Simulation summary

CsTlCdTe$_{3}$ (Cc), temperature: 300
functional: Boltzmann equation in r²SCAN+rVV10
mean relative phonon linewidth at 300 K (dispersion-corrected r2SCAN): 13.0 %

manganese titanate-II
functional: r²SCAN+U
maximum local moment m$_{max}$: 4.17 μ_B
saturation magnetization: 0.00 T
energy by which FM order is favored over the best competing order: -21 meV per magnetic atom
measured: ordered moment = 3.9 μB (for Mn, at 2 K, by neutron diffraction)

rhombohedral barium cerate(10-14) surface
functional: DFT (r2SCAN)
surface energy γ: 0.85 J m-2

chalcopyrite zinc germanium arsenide (I-42d)
functional: r²SCANh
formation energy per atom: -0.24 eV/atom
measured: formation enthalpy = -73.2 kJ/mol

Cu$_{3}$In$_{9}$Se$_{14}$ (P1)
functional: hybrid DFT (HSE06)
computed bandgap: 1.62 eV

rhombohedral germanium telluride, start: r²SCAN, carriers: holes
functional: G0W0 from r²SCAN, with spin-orbit coupling where it matters, at 300 K
hole DOS effective mass (G0W0): 0.81 mₑ

Mn3Bi2Sb (P63/mmc), (10-16) surface
functional: DFT (r2SCAN)
work function: 4.30 eV

Fe2CoNi (P2/m), (113) surface
functional: DFT (r2SCAN)
work function: 4.79 eV